DFT results

Task: estimate the rev-vdW-DF2 result for NbTiSi4(110) in F222 (8.3 Å thick layer) (remark: doubtful: it includes the strain energy of another functional's geometry).
Answer: surface energy 2.64 J/m2

Task: estimate the r2SCAN result for a film, in (110) orientation, of AgPt (film thickness ~8 Å, {100}-oriented with respect to the parent cubic axes, Cu in place of the outermost Ag).
Answer: work function 5.01 eV

Task: estimate the r2SCAN+SOC result for Na_Zr (14-fold site) in Pt5Zr3 in P4/mmm (1/12 substitution).
Answer: density of states within about 0.4 eV of the Fermi level 0.499 states/eV per atom

Q: What does r2SCAN give for a neutral Ga vacancy in Ag9Ga2Sn in P4/mmm (24-atom cell) (remark: doubtful)?
A: The density of states within about 0.4 eV of the Fermi level is 0.314 states/eV per atom.

Q: What does HSE06 give for Al3GaInSb5(11-20) in R3m (6.6 Å thick layer)?
A: The ionization energy is 5.17 eV.

Q: What does HSE06 give for K2Sn4SeS7 in P1?
A: The density is 3.291 g/cm³, the mean distance to the nearest neighbour is 2.519 Å, the lattice constant a is 6.331 Å, the lattice constant b is 7.311 Å, the lattice constant c is 9.844 Å and the mean distance from Se to its nearest neighbour is 2.543 Å.

Task: estimate the PBEsol result for Ni9PtMn2 in Cmmm.
Answer: lattice constant a 5.009 Å, lattice constant b 15.05 Å and lattice constant c 3.536 Å

Q: What does SevenNet-0 (machine-learned potential) give for Sc3AsTe3 in P21/m (remark: without LO-TO splitting)?
A: The highest zone-center phonon frequency is 202 cm-1.

Q: What does HSE06+D3 give for SrI2 in R-3m?
A: The lattice constant a is 4.800 Å, the lattice constant c is 42.83 Å, the density is 3.980 g/cm³, the mean distance to the nearest neighbour is 3.293 Å and the mean spacing of the layers is 7.138 Å.
In experiments on SrI2 (Pbca), the density is 4549 kg/m³, or 4.549 g/cm³ (298 K).

Task: estimate the HSE06 result for the (11-20) surface of Cd2ZnSSe2 in P3m1 (10.3 Å film).
Answer: mean distance to the nearest neighbour 2.465 Å, distance between the film's outermost nuclei 9.059 Å and shortest distance between two atoms 2.262 Å

Q: What does HSE06+D3(BJ) give for Cl_O (site 3 of 3) in GeS2O8 in C2/m (1/24 substitution)?
A: The calculated widest gap near the Fermi level is 2.244 eV, the calculated gap between filled and empty levels is 1.787 eV, the net spin moment of the cell is 1 μB and the largest spin moment on one atom is 0.266 μB.

Q: What does PBEsol give for Rb_Cs in HfCs2BrI5 in I4mm (1/8 substitution)?
A: The substitution energy is 0.29 eV.

Q: What does DD-r2SCANH give for neutral Zn_Be (site 3 of 5) in Zn5Be5S8Te2 in Cm (40-site supercell)?
A: The calculated widest gap near the Fermi level is 2.352 eV and the calculated gap between filled and empty levels is 2.352 eV.

Q: What does EAM (force field) give for NiPd2Co2 in R3m?
A: The shear modulus (Hill average) is 56.88 GPa, the Young's modulus (Hill average) is 153.5 GPa, the elastic constant C11 is 266.2 GPa, the elastic constant C12 is 132.5 GPa, the elastic constant C13 is 113.3 GPa and the elastic constant C33 is 277.0 GPa.

Task: estimate the r2SCAN result for Ge substituting for Ga (next to 1 In, 2 S and 1 Se) in a sheet of In3Ga3SSe5 (1 in 9).
Answer: lattice constant a 3.910 Å, lattice constant b 20.09 Å, height between the outermost atoms 5.462 Å, mean distance from the doped site to its 4 nearest neighbours 2.534 Å and change in area per atom 0.874 %

Task: estimate the HSE06+D3(BJ) result for a sheet of TiSe2 in P63/mmc (3 layers).
Answer: calculated band gap 0.00 eV
In experiments on TiSe2 (normal phase, 3 trilayers, P-3m1), the band gap is 0.04 eV (few layers, film, 3 layers, 300 K, ARPES lineshape fitting).

Task: estimate the LDA result for Ti2CrTe4 in C2/m.
Answer: density of states within about 0.2 eV of the Fermi level 0.712 states/eV per atom, spin polarisation near the Fermi level 16.44 % and largest spin moment on one atom 2.918 μB

Q: What does LDA give for Cu2I4BrCl in Pm?
A: The bulk modulus is 30 GPa.

Q: What does AM05 give for MoWV2Si8 in P2/m?
A: The density of states within about 0.4 eV of the Fermi level is 0.323 states/eV per atom.

Task: estimate the HSE06 result for Ag4AuBa5(110) in P4/mmm (11.3 Å thick layer) (remark: doubtful: it includes the strain energy of another functional's geometry).
Answer: surface energy 0.41 J/m2

Task: estimate the rVV10 result for B_Ge (site 2 of 3) in SnGe3Te4 in Pm (1/12 substitution) (remark: doubtful: the moment doesn't fit the electron count, so bands are partly filled on this k-mesh).
Answer: net spin moment of the cell 0.535 μB and largest spin moment on one atom 0.171 μB

Task: estimate the BLYP+D3(BJ) result for As_Se (site 2 of 4) in Ga3In5Te4Se4 in P3m1 (1/12 substitution) (remark: doubtful).
Answer: net spin moment of the cell 0.419 μB and largest spin moment on one atom 0.120 μB

Task: estimate the vdW-DF2 result for Al3PdHf2 in P63/mmc.
Answer: density of states within about 0.4 eV of the Fermi level 0.804 states/eV per atom

Task: estimate the r2SCAN result for BaSrCdPBi(100) in Cmc21 (9.2 Å thick layer).
Answer: electron affinity 2.81 eV

Q: What does r2SCAN+D3(BJ) give for S_I (site 1 of 2) in H2I3 in Fdd2 (1/18 substitution) (remark: doubtful)?
A: The density of states within about 0.4 eV of the Fermi level is 0.395 states/eV per atom.

Q: What does HSE06 give for La3Ba3AsP2Se3 in Cm?
A: The elastic Debye temperature is 258.6 K.

Task: estimate the r2SCAN result for neutral v_Si in Mn3Ti2Si in P63/mmc (36-atom cell, μi = μi(pure element)).
Answer: formation energy 3.73 eV

Task: estimate the PBEsol+D3(BJ) result for As substituting for Te in CuZn2GaTe4 in I-42m (1 in 20) (remark: doubtful: it includes the strain energy of another functional's geometry).
Answer: substitution energy 0.67 eV

Task: estimate the r2SCAN result for Ga3InN2As2(11-20) in R3m (7.2 Å thick layer) (remark: doubtful: the cell isn't fully relaxed).
Answer: ionization energy 5.10 eV

Q: What does r2SCAN give for Mg_Ni in NiMnN2 in I-42d (1/8 substitution)?
A: The substitution energy is -1.47 eV.

Q: What does BEEF-vdW give for Cu3Ni2Co2 in C2/m?
A: The density of states within about 0.4 eV of the Fermi level is 0.906 states/eV per atom, the spin polarisation near the Fermi level is -62.19 % and the largest spin moment on one atom is 1.622 μB.

Task: estimate the mBJ result for ZnMg3O4 in C2/m.
Answer: calculated widest gap near the Fermi level 4.470 eV and calculated gap between filled and empty levels 4.470 eV